BiSbSe3, nanosheet, -1% biaxial strain in its plane; HSE06 (remark: doubtful); electron affinity: 4.61 eV
ZrSnSe4, nanosheet, +3% biaxial strain in its plane; HSE06; ionization potential: 6.56 eV
TiSi2O6 in C2, -2.4% biaxial strain in the (001) plane; rigid-ion Morse (force field); energy relative to the unstrained cell: 3.621 meV/atom; mean in-plane stress, positive in tension: -1.748 GPa
SrCo4InO7 in Cmc21; PBE+U; magnetic moment: 0.08 μB/atom
ordered Mg0.5Cd0.5Te in I-42d; HSE06@PBE; calculated band gap: 2.15 eV
ordered LiTa0.5Nb0.5O3 in R-3; WC; calculated band gap: 2.78 eV
ordered Mg0.5Zn0.5Sc2Se4 in F-43m, -3% biaxial strain in the (001) plane, other dimensions held; PBEsol (remark: doubtful: the gap is so narrow that the bands may be inverted); hole mass (harmonic mean over directions): 0.314 m_e
RuCo2NiSi8 in Cm, at 4 GPa; r²SCAN; volume: 12.9 Å³/atom
HfSiTe, nanosheet, +2% biaxial strain in its plane; BLYP; mean in-plane stress, positive in tension: 3.305 N/m
HfZrS4, sheet, +6% biaxial strain in its plane; r²SCAN (remark: doubtful); hole mass (harmonic mean over directions): 1.125 m_e
In2SbAsSe3Te3, nanosheet, on the lattice of Bi2SbAsSe3Te3; PBEsol; electron affinity: 5.07 eV
Ti6GaBSb in P-6, at 8 GPa; PBE; lattice constant a: 6.883 Å; lattice constant c: 3.339 Å; density: 5.932 g/cm³; mean distance to the nearest neighbour: 2.507 Å; shortest distance from Sb to its first shell of neighbours: 2.746 Å; longest distance from Sb to its first shell of neighbours: 2.755 Å
AgCuCoAl in F-43m, at 10 GPa; PBEsol; density of states within about 0.2 eV of the Fermi level: 0.531 states/eV per atom; mean Fermi velocity: 4.856 10⁵ m/s
HfMoSi in F-43m; LDA; density of states within about 0.2 eV of the Fermi level: 0.794 states/eV per atom; mean Fermi velocity: 2.475 10⁵ m/s
AlWMo in Imm2, at 16 GPa; PBE; density of states within about 0.2 eV of the Fermi level: 0.597 states/eV per atom; mean Fermi velocity: 5.125 10⁵ m/s
ordered CoNiSi0.5Ge0.5 in P-6m2; PET-OMat-S (machine-learned potential); lowest optical phonon at the zone centre (negative if imaginary): 100.7 cm⁻¹
CrB-type VB, -0.75% biaxial strain in the (001) plane; WC; density of states within about 0.2 eV of the Fermi level: 0.298 states/eV per atom; mean Fermi velocity: 3.949 10⁵ m/s
Ga2Pb in P-3m1; PBEsol; formation energy: 0.10 eV/atom
SbBN2 in P-6m2; rev-vdW-DF2; density of states within about 0.2 eV of the Fermi level: 0.412 states/eV per atom
ordered Sn0.25Ge0.75I2 in P-6m2; LDA (remark: doubtful: it includes the strain energy of another functional's geometry); formation energy: -0.57 eV/atom
Co3NiCu3In in P-6m2; PET-OMat-S (machine-learned potential); elastic constant C44: 43.56 GPa
Mo2S3Se in P21/m; HSE06; calculated band gap: 1.25 eV [experiment: Mo2S3Se (alloy, P63/mmc): optical gap 1.79 eV (1 layer, photoluminescence)]
ordered MoS0.5SeTe0.5 in P3m1; PBE; calculated smallest direct gap: 1.402 eV
Hf2ZrS2Se4, nanosheet, +1% biaxial strain in its plane; PBEsol; electron affinity: 5.19 eV